Calculated properties

Calculations on stannite-type Cu2HgSnTe4 with LDA yield a volume per atom of 28.8 Å3/atom. Calculations on Sr2Ru4Si3Ge (No. 38) with HSE yield a theoretical Eg of 0.00 eV. Calculations on RbRhO2 (No. 166) with HSE yield a theoretical Eg of 3.16 eV. Calculations on ZnSnBi2 (No. 122) (+1.5% strain along the [001] axis, no transverse cell relaxation) with HISS yield an electronic density of states near the Fermi level (within about 0.2 eV) of 0.013 states/eV per atom, an E(ε) − E(0) of 1.491 meV atom⁻¹ and an applied uniaxial stress (σ > 0 for tension) of 0.939 GPa. With PET-OMat-S (machine-learned potential), we obtain for Au4Si (No. 121) a softest optical mode frequency at q = 0 (negative if unstable) of 26.87 cm⁻¹. Calculations on K2CaZnSTe2 (No. 8) with PET-OMat-S (machine-learned potential) (remark: without LO-TO splitting) yield a highest phonon wavenumber at q = 0 (without LO–TO splitting) of 327 cm⁻¹. With r²SCAN, we obtain for Al4PAs3 (No. 115) (+1% (001) biaxial strain) a softest optical mode frequency at q = 0 (negative if unstable) of 91.44 cm⁻¹, a lattice thermal conductivity (κxx + κyy + κzz)/3 at room temperature of 58.29 W/(m·K), a 300 K lattice thermal conductivity (LTC) transverse to the c axis of 64.08 W/(m·K), a c-axis component of the lattice thermal conductivity tensor at room temperature of 46.71 W/(m·K) and an isotopically pure lattice thermal conductivity κ_pure at room temperature, averaged over x, y and z of 58.29 W/(m·K). With GGA-PBEsol, we obtain for MgSiO3 (R32) an elastic stiffness constant C33 of 452.8 GPa, an elastic stiffness constant C44 of 127.1 GPa, a Poisson's ratio (Hill) of 0.250, a longitudinal acoustic velocity (polycrystalline average) of 9.992 km s⁻¹, a transverse acoustic velocity vT in polycrystalline form of 5.766 km s⁻¹ and an elastic Debye temperature θD of 926.0 K. When MgSiO3 (Pbca) is measured, the Poisson's ratio is 0.215 (295 K, Voigt-Reuss-Hill average of measured elastic constants). When MgSiO3 (Pnma) is measured, the longitudinal speed of sound is 11.03 km/s (isotropic average of Brillouin elastic constants). When MgSiO3 (enstatite, Pbca) is measured, the Debye temperature is 731 K (from elastic constants, from room-temperature mean sound velocity). When MgSiO3 (perovskite, Pnma) is measured, the transverse speed of sound is 6.69 km/s (298 K). Calculations on CsKMnF2Cl4 (No. 119) with r2SCAN+SOC (remark: doubtful: it includes the strain energy of another functional's geometry) yield an energy of mixing ΔE_mix (reference states: Cs2MnF2Cl4 and K2MnF2Cl4, both in space group I4/mmm) of 14.13 meV atom⁻¹. With r²SCAN, we obtain for YAlWO6 (P312) a heat of formation of -3.08 eV atom⁻¹. With SevenNet-0 (machine-learned potential), we obtain for MgZrPdAg (No. 216) a bulk modulus B0 of 109 GPa. Calculations on Ta2SiGe3 (No. 5) with GGA-PBEsol yield an electron-phonon resistivity at 300 K of 32.1 μΩ·cm. When TaGe1.5Si0.5 (alloy, P6222) is measured, the resistivity is 46 μΩ cm (298 K). With SCAN+rVV10, we obtain for YMn2GeSi (No. 107) a theoretical Eg of 0.00 eV. Calculations on rock salt CaO (No. 225) (-0.8% (111) biaxial strain) with r²SCAN yield an E(ε) − E(0) of 1.408 meV atom⁻¹ and an average in-plane stress (tensile positive) of -2.062 GPa. With LDA, we obtain for Sn2Ge3Si3 (No. 38) an elastic Debye temperature θD of 367.0 K. With LDA, we obtain for RbBrCl2 (No. 166) a directionally averaged hole effective mass (harmonic mean) of 1.434 m_0, an arithmetic mean of the Voigt and Reuss shear moduli of 9.10 GPa, an isotropic Young's modulus in the Voigt–Reuss–Hill (VRH) scheme of 23.98 GPa, an elastic stiffness constant C11 of 38.09 GPa and an elastic stiffness constant C12 of 17.43 GPa.